Simulation summary

CdZnSSe (space group P3m1)
functional: TPSS
calculated E_g (direct): 0.750 eV
experiment: Cd0.5Zn0.5S0.5Se0.5 (wurtzite, P63mc): band gap = 2.45 eV (film, 300 K, optical transmission)

AsIn2P (space group #160), +2.4% (0001) biaxial strain
functional: DFT (PBE)
remark: doubtful: the gap is so narrow that the bands may be crossed or inverted
calculated E_g (direct): 0.087 eV

Y2TaNbO8 (space group C222), at 1.5 GPa
functional: HSE06@PBE
calculated E_g (direct): 4.034 eV

Mg2HfZrO6 (space group P4/mmm)
functional: HSE03
calculated E_g (direct): 2.311 eV

Sn2Zn3O5 (space group R3m)
functional: DFT (PBE)
remark: doubtful: the gap is so narrow that the bands may be crossed or inverted
calculated E_g (direct): 0.308 eV

PtS2Se2Sn (space group #156)
functional: rev-vdW-DF2
remark: doubtful: the gap is so narrow that the bands may be crossed or inverted
calculated E_g (direct): 0.992 eV

β-N4Si3, +2% (0001) biaxial strain
functional: RPBE
calculated E_g (direct): 4.646 eV
experiment: unstrained N4Si3 (Fd-3m): band gap = 5.05 eV

wurtz-stannite Ag2CdGeS4
functional: PBE+D3(BJ)+U
calculated E_g (direct): 0.684 eV
experiment: Ag2CdGeS4 (orthorhombic, Pna2_1, Pna21): band gap = 2.32 eV